Computed values

PBEsol predicts that wurtzite CdO (P63mc) has a mean atomic volume of 16.0 Å3/atom. Experimentally, CdO (Fm-3m) has a volume of 12.94 Å³/atom (diffraction).

PBE+D3(BJ) predicts that VPtTe4 (P2/m) (uniaxial strain ε = -1.5% along [001]) has a mean atomic volume of 24.6 Å3/atom.

MEAM (force field) gives MnCo4Ni3 (P-4m2) a mean atomic volume of 11.2 Å3/atom.

rigid-ion Morse (force field) predicts that polar orthorhombic zirconium oxide (uniaxial strain ε = +2.4% along [100]) has a mean atomic volume of 11.5 Å3/atom. As measured, unstrained ZrO2 (Pca21) has a volume of 11.28 Å³/atom (diffraction).

PBEsol predicts that Au6SnGe (Pmm2) (biaxially strained by -0.8% in the (001) plane) has a mean atomic volume of 17.8 Å3/atom.

PBEsol predicts that KClF4 (potassium tetrafluorochlorate(III)) (I4/mcm) has a mean atomic volume of 16.8 Å3/atom.

rev-vdW-DF2 gives Ga2S2Te (I4_1md) a mean atomic volume of 25.6 Å3/atom.

LDA predicts that BaFe2S4 (I4/m) (uniaxial strain ε = -0.5% along [001]) has a mean atomic volume of 18.7 Å3/atom.

SevenNet-l3i5 (machine-learned potential) gives Cr2Te3 (R-3) (+3.6% uniaxial strain along [0001]) a mean atomic volume of 25.8 Å3/atom. Measurements on unstrained Cr2Te3 (P-31c) find a volume of 24.27 Å³/atom (diffraction).

r²SCAN+D4 gives MgAl2O4 (magnesium aluminum oxide) (Imma) a mean atomic volume of 9.2 Å3/atom. In the lab, MgAl2O4 (Fd-3m) shows a volume of 9.42 Å³/atom (diffraction).

EAM (force field) predicts that Fe2Co2Pd3Ni (P2/m) (-1.6% biaxial strain in the (001) plane) has a mean atomic volume of 12.5 Å3/atom.

PBEsol predicts that Li2Sn2O5 (Ccc2) (uniaxial strain ε = +1% along [010]) has a mean atomic volume of 15.1 Å3/atom.

optB88-vdW gives Ba2TiSnO6 (P4/mmm) (+1.6% biaxial strain in the (001) plane) a mean atomic volume of 13.9 Å3/atom.

PET-OMat-S (machine-learned potential) gives Au3Ge (Fm-3m) (pressurized to 10 GPa) a mean atomic volume of 16.9 Å3/atom.

r²SCAN predicts that double perovskite Cs2AgInF6 (Fm-3m) has a mean atomic volume of 18.6 Å3/atom.

PBE gives zinc-blende ZnS (F-43m) a mean atomic volume of 20.5 Å3/atom. Measurements on ZnS (F-43m) find a volume of 19.09 Å³/atom (diffraction).

PBE+D3(BJ) gives Ca2TeSe (P4/nmm) a mean atomic volume of 28.4 Å3/atom.

PBE predicts that PbSc2TiO6 (R32) (pressurized to 9 GPa) has a mean atomic volume of 12.2 Å3/atom.

BLYP predicts that Mo7CrN8 (P3m1) (biaxially strained by +1.2% in the (0001) plane) has a mean atomic volume of 10.6 Å3/atom.

WC predicts that Zn5Ga (P-6m2) (uniaxial strain ε = -4.5% along [1-100]) has a mean atomic volume of 14.1 Å3/atom.

PBE predicts that diamond-structure Pb (Fd-3m) has a mean atomic volume of 43.6 Å3/atom. In the lab, Pb (Fm-3m) shows a volume of 30.32 Å³/atom (diffraction).

PBE gives InGaAs2 (P3m1) (-1.5% biaxial strain in the (0001) plane) a mean atomic volume of 26.1 Å3/atom.

LDA gives ScAlBN3 (P3m1) a mean atomic volume of 9.9 Å3/atom.

MACE-MPA-0 (machine-learned potential) gives AsSi2TaO8 (I-4m2) a mean atomic volume of 10.9 Å3/atom.